DFT results

DFT-r2SCAN run on rhombohedral scandium cobalt boride Sc3Co7B2 [R-3m, no. 166] finished: Sc 3d orbital occupancy per atom = 1.9, DOS-weighted average of E − E_F over occupied Sc 3d states = -2.24 eV, Co 3d orbital occupancy per atom = 7.8, DOS-weighted average of E − E_F over occupied Co 3d states = -2.48 eV, B 2p orbital occupancy per atom = 2.8, DOS-weighted average of E − E_F over occupied B 2p states = -4.26 eV
r2SCAN+U run on monoclinic calcium titanium oxide Ca4Ti4O11 [Pm, no. 6] finished: avg. Bader charge (Ca) = 1.58 e, avg. Bader charge (Ti) = 2.13 e, avg. Bader charge (O) = -1.35 e
r2SCAN+rVV10 run on trigonal BaZnOTe [P3m1, no. 156] finished: effective mass of electrons = 0.22 mₑ
DFT-r2SCAN run on monoclinic ThHfN2Se [P2_1/m, no. 11] finished: modulus of the hafnium nuclear quadrupole coupling e²Qq/h = 2825 MHz, Hf NQR frequency ν_NQR (highest line) = 604 MHz, Se-site V_zz = 4.15 ×10²¹ V/m², EFG asymmetry (Se) = 0.65
DFT-r2SCAN run on hexagonal Sc-Ag-In compound ScAg2In [P6_3/mmc, no. 194] finished: V/N = 20.2 Å³ per atom [lab value: ScAg2In (Fm-3m): volume 18.97 Å³/atom (diffraction)]
DFT-r2SCAN run on monoclinic potassium yttrium titanium sulfide K3Y2TiS6 [C2/m, no. 12] finished: net magnetization = 0.00 μB per atom
r2SCAN+rVV10 run on monoclinic potassium tin sulfide K2Sn2S5 [C2/c, no. 15] finished: effective mass of electrons = 0.56 mₑ
r2SCAN+rVV10 run on RbCd4As3 [R-3m] finished: density of states at the Fermi level = 0.012 per eV per atom
DFT-r2SCAN run on ScHfNi2Sn2 [P3m1] finished: density of states at the Fermi level = 0.65 per eV per atom
DFT-r2SCAN run on orthorhombic TaAsTe [Immm, no. 71] (remark: metallic, and in good metals electrons carry most of the heat) finished: B/G = 1.75, longitudinal elastic wave velocity (v_l) = 4.28 km/s, transverse sound velocity = 2.44 km/s, average speed of sound = 2.71 km/s, Debye temperature T_D = 291 K, κ_min = 0.66 W/mK
DFT-r2SCAN run on orthorhombic La-Pd-Al compound La11Pd4Al9 [Cmmm, no. 65] finished: La 5d partial density of states at the Fermi level per eV per La atom = 0.63, La 4f partial density of states at the Fermi level per eV per La atom = 0.092, Pd 4d partial density of states at the Fermi level per eV per Pd atom = 0.12, Al 3p partial density of states at the Fermi level per eV per Al atom = 0.37
DFT-HSE06 run on cubic cesium thallium technetium chloride Cs2TlTcCl6 [Fm-3m, no. 225] finished: calculated minimum direct energy gap = 2.03 eV
DFT-r2SCAN run on monoclinic Bi2CuSbO6 [P2_1/c, no. 14] finished: C46 = -5.7 GPa
r2SCAN+rVV10 run on rhombohedral potassium plutonium tin selenide K3Pu3SnSe8 [R-3m, no. 166] finished: formation energy from the elements = -1.53 eV/atom
DFT-HSE06 run on K2PbHgF6 [P4mm] finished: calculated minimum direct energy gap = 4.38 eV, calculated band gap in the presence of spin-orbit coupling = 2.97 eV, calculated minimum direct band gap with spin-orbit coupling = 4.30 eV
DFT-HSE06 run on SrInAs [P3m1] finished: calculated minimum direct energy gap = 0.72 eV, calculated band gap in the presence of spin-orbit coupling = 0.57 eV